## Hg2Cd3Se4Te (P1), Cu on the Hg site (next to 2 Se and 2 Te), 1 in 6
r2SCAN+D3(BJ) results
remark: doubtful: the moment doesn't fit the electron count, so bands are partly filled on this k-mesh
net spin moment of the cell: 0.572 μB
largest spin moment on one atom: 0.141 μB

## PtRh2ScB (P4/mmm)
HSE03 results
density of states within about 0.4 eV of the Fermi level: 0.081 states/eV per atom

## TlGeSbBr6 (P312), neutral H interstitial, 27-atom cell, from the pure elements
MACE-MPA-0+D3(BJ) (machine-learned potential) results
defect formation energy: 2.24 eV

## Zr2AgSe4 (I41/amd)
vdW-DF-C09 results
density of states within about 0.4 eV of the Fermi level: 0.456 states/eV per atom

## SnAu3Sc4 (R-3m), Al on the Sn site, 1 in 4
r2SCAN+SOC results
substitution energy: 0.07 eV

## Cs4KH5 (R-3m), (11-20) surface, 8.6 Å film
HSE06 results
surface energy: 0.20 J/m²

## AgNiPt4 (P4/mmm)
HSE06 results
net moment: 0.33 μB per atom

## (100)-oriented Zn3Pt surface (I4/mmm), 7.5 Å film
PBEsol results
surface energy: 1.55 J/m²

## MnYB4 (Pbam), Ti on the Mn site, 1 in 8
r2SCAN results
remark: doubtful: the cell isn't fully relaxed
density of states within about 0.4 eV of the Fermi level: 0.227 states/eV per atom
spin polarisation near the Fermi level: 9.56 %
net spin moment of the cell: 10.36 μB
largest spin moment on one atom: 2.135 μB

## Ga3SeS2 (Cm)
TM results
remark: doubtful: it includes the strain energy of another functional's geometry
energy of formation: -0.64 eV per atom

## CdAg4Ge2S7 (Cc), Br on the S site (site 6 of 7), 1 in 14
HSE06 results
substitution energy: 0.55 eV

## A15 Nb3Te
HSE03 results
density of states within about 0.4 eV of the Fermi level: 0.445 states/eV per atom

## AlAg (Fd-3m), Zn on the Al site, 1 in 16
HSE06 results
substitution energy: 0.05 eV

## lithium platinate (Li2PtO3) (C2/m), (010) slab, 4.5 Å film
r2SCAN+rVV10 results
work function: 5.03 eV

## Hf5C3Sn2 (C2/m), P on the C site (site 2 of 2), 1 in 9
r2SCAN results
remark: doubtful
substitution energy: 0.71 eV

## silver selenide (Ag2Se) (Pnma), (010) slab, 7.2 Å film
HSE06 results
electron affinity: 4.61 eV

## InB3N3P (Amm2)
r2SCAN+D3(BJ) results
volume: 19.2 Å³ per atom

## (11-20)-oriented Cd3Mg2Se3Te2 surface (R3m), 8.8 Å film
HISS results
calculated band gap: 2.74 eV

## Cu5Co2 (I4/mmm)
MEAM (force field) results
lowest optical phonon at the zone centre (negative if imaginary): 72.82 cm⁻¹

## AlZr6As2, film with its surfaces parallel to the (10-10) planes, about 13 Å thick (on the ordered crystal's own axes), with Sc for the outermost Zr
r2SCAN results
density of states within about 0.2 eV of the Fermi level: 0.700 states/eV per atom

## (100)-oriented MoTa3 surface (Pmma), 4.6 Å film
HSE06 results
work function: 4.66 eV

## CuWTa2 (P4/mmm)
PET-OMat-S (machine-learned potential) results
energy of formation: 0.03 eV per atom

## CuIrMg4 (P4/mmm)
r2SCAN results
lattice constant a: 3.208 Å
lattice constant c: 9.899 Å

## InAl2GaBP5 (Cm)
PBE0 results
calculated band gap: 1.73 eV

## ZnCu14Au (Amm2), neutral C interstitial, 48-atom cell
r2SCAN+SOC results
density of states within about 0.4 eV of the Fermi level: 0.286 states/eV per atom

## tetragonal silver indium sulfide, Mo on the Ag site, 1 in 8
PET-OMat-S (machine-learned potential) results
substitution energy: 2.29 eV

## In3As2P (Cmc21)
PET-OMat-S+D3(BJ) (machine-learned potential) results
volume: 27.5 Å³ per atom

## La6NO5 (C2/m), (010) surface, 5.4 Å film
BEEF-vdW results
work function: 2.75 eV

## ordered Cd0.375Zn0.625Te (R3m), neutral Cd on the Zn site (site 5 of 5), 48-atom cell
HSE06 results
mean outward shift of the defect site's first shell of neighbours: 0.131 Å
largest shift of a host atom: 0.140 Å

## NaLa2TaO6 (R3), neutral La vacancy (site 2 of 2), 30-atom cell
MN15-L results
net spin moment of the cell: 3 μB
largest spin moment on one atom: 0.378 μB

## NiIr3Si2 (Pmc21)
PBEsol+DMFT results
largest lasting moment of a d shell in the paramagnet: 0.121 μB
largest instantaneous moment of a d shell: 1.002 μB

## lithium zirconate (Li2ZrO3) (Cmmm), (010) slab, 14.2 Å film
HSE12s results
calculated smallest direct gap: 6.130 eV
observed: bulk Li2ZrO3 (C2/c): smallest direct gap = 5.5 eV (powder, UV-vis diffuse reflectance)